When a tin-on-antimony substitution in paraelectric antimony sulfide iodide is calculated with the study of a defect (r2SCAN+rVV10, against HSE06's band edges, with one trapped carrier's self-interaction removed), the dopant's formation energy in mid-gap is 0.33 eV. When orthorhombic K2AgBi (Cmcm, no. 63) is calculated with r2SCAN+rVV10, the density is 4.72 g/cm³, the energy above competing phases is -17 meV/atom and the cohesive energy is 2.29 eV/atom. We ran r2SCAN on trigonal Nb7C3N6 (P-31m, no. 162) and found that its density is 6.77 g/cm³, its energy above competing phases is 215 meV/atom, its cohesive energy is 6.91 eV/atom and its states at Fermi level is 0.21 per eV per atom. When monoclinic Na2PSe2S (C2/m, no. 12) is calculated with HSE06, the computed band gap is 2.89 eV. We ran HSE06 on orthorhombic SrPdO3 (Pnma, no. 62) and found that its computed band gap is 3.23 eV. When the (101) surface of ScAg3 (I4/mmm) is calculated with r2SCAN, the work function is 4.18 eV. When BaZn(BO3)F (P-6) is calculated with r2SCAN, the volume is 13.6 Å³/atom. Experimentally, it has a volume of 13.59 Å³/atom (diffraction). We ran r2SCAN on PtTi4O10 (I41/a) and found that its bulk modulus is 187 GPa. When monoclinic Zr13N15 (C2/m, no. 12) is calculated with r2SCAN, the bulk modulus is 194 GPa. When Cs2Ni3C14Te4 (P6/m) is calculated with a learned potential, on slabs that it relaxed and DFT didn't, the mean surface energy of the equilibrium shape, from slabs that a learned potential relaxed and DFT didn't is 0.37 J/m², the share of the equilibrium shape on its main form of face, from slabs that a learned potential relaxed and DFT didn't is 86 %, the flatness of the equilibrium shape, from slabs that a learned potential relaxed and DFT didn't is 12.62, the elongation of the equilibrium shape, from slabs that a learned potential relaxed and DFT didn't is 1 and the sphericity of the equilibrium shape, from slabs that a learned potential relaxed and DFT didn't is 0.39. We ran r2SCAN on interstitial H in TaWTcC2N (Pmm2) and found that its binding energy of one added H atom is -0.96 eV, its volume that one added H atom takes up is 2.5 Å³ and its change of the cell's net moment with one H atom added is 0.00 μB. When tetragonal K40Cu8PtO16Se7 (I4/mmm, no. 139) is calculated with HSEsol, the computed band gap with spin-orbit coupling is 2.58 eV, the density is 2.69 g/cm³ and the energy above competing phases is 7 meV/atom. When a (01-18)-oriented surface of rhombohedral Cu2SbTe2 (R-3m, no. 166) is calculated with r2SCAN, the surface energy is 0.28 J/m2. We ran r2SCAN on a (110)-oriented surface of tetragonal Zr4BN (P4122, no. 91) and found that its work function is 3.61 eV. When a (110)-oriented surface of cubic La3Al5O12 (Ia-3d, no. 230) is calculated with r2SCAN, the ionization energy is 6.07 eV. We ran r2SCAN+U on monoclinic La15Cu16GaO48 (Cm, no. 8) and found that its largest atomic moment is 0.81 μB and its magnetisation is 0.00 T.